Computed values

MgVO3 (space group #63) was studied in DFT (PBE), where its volume per atom equals 14 Å³ per atom. When MgVO3 (Cmmm) is measured, the volume is 13.88 Å³/atom (diffraction).

KFeBr4 (space group #62) was studied in r²SCAN+rVV10, where its largest atomic magnetic moment equals 3.77 Bohr magnetons, its saturation magnetisation μ_0M_s equals 0.00 T and its energy gain of the FM state over the most stable alternative spin configuration equals -8 meV per magnetic atom.

Within r²SCAN+rVV10, Li3Rh2 (space group #62) (remark: the magnetic order is undecided) is found to have a magnetization M of 0.0 μB per atom.

Within r²SCAN+rVV10, Cs2La2CoS5 (space group #63) is found to have a calculated energy gap of 1.4 eV.

Within r2SCAN meta-GGA, La5Re2O11 (space group #1) is found to have a theoretical density of 7.13 g/cm³, an E_hull (compound itself excluded from the hull) of 63 meV atom⁻¹ and an E_coh of 6.76 eV per atom.

CsNbI4Cl2 (space group #119) was studied in HSE06 with spin-orbit coupling, where its calculated energy gap equals 1.1 eV.

Within r2SCAN meta-GGA, SrGeN2 (space group #64) is found to have an E_form of -0.7 eV per atom.

KBaMgF5 (space group P4/nmm) was studied in r²SCAN+rVV10, where its magnetization M equals 0.0 μB per atom.